First-principles data

dilithium metasilicate (Li2SiO3) (space group Cmc21), (110) slab, slab thickness = 4.6 Å | LDA | EA: 2.66 eV
HfO12Si3Zr2 (space group P2) | r²SCAN | hole effective mass (harmonic mean over directions): 2.546 m_e | ΔE_mix vs. P2 HfSiO4 and P2 ZrSiO4: -1.122 meV/atom
ordered HfSTe0.75Se0.25 (space group Cm) | rev-vdW-DF2 (remark: doubtful: it includes the strain energy of another functional's geometry) | ΔE_mix vs. P21/m HfSSe and P21/m HfSTe: 3.491 meV/atom
ordered Mg0.25Zn0.75O (space group P3m1), neutral Mg vacancy, 32-atom supercell at -2% equibiaxial strain parallel to (0001), pure elements as reservoirs | GGA-PBEsol | formation energy E_f: 8.14 eV
Ni3Pt2 (100) (space group C2/m), slab thickness = 3.7 Å | GGA-PBE | spin polarization ratio near the Fermi energy: -70.05 % | largest local magnetic moment (spin contribution): 0.873 μ_B
N3Sc2Y (010) (space group Immm), slab thickness = 9.4 Å | PET-MAD-S 1.6 (machine-learned potential) | γ_surf: 1.23 J m-2
Mg2O3Zn (space group Immm) | r2SCAN+rVV10 | atomic volume: 9.4 Å^3/atom
fcc copper, neutral C interstitial, 27-atom cell, μ_i = μ_i(pure element) | GGA-PBEsol | formation energy E_f: 2.82 eV
ZrTiN2 (space group R-3m) | LAK | average DOS within approximately ±0.4 eV of the Fermi level: 0.379 states/eV per atom
N4Nb2TaTi (space group P3m1), neutral Ta vacancy, cell size N_atoms = 32 | r²SCAN | avg. 1NN radial relaxation around the defect (+ outward, − inward): 0.089 angstrom | displacement d_max of the most displaced host atom: 0.215 angstrom
Ag2BaS2 (space group P-3m1) | GGA-PBEsol | cell length a: 4.300 angstrom | unit-cell edge length c: 7.120 angstrom [expt.: a = 4.386, c = 7.194 Å (diffraction)]
lanthanum aluminum germanide (LaAlGe), thin (110)-oriented layer, approximately 8 Å thick, with Sn on the outermost Al sites | GGA-PBEsol | vacuum work function: 3.66 eV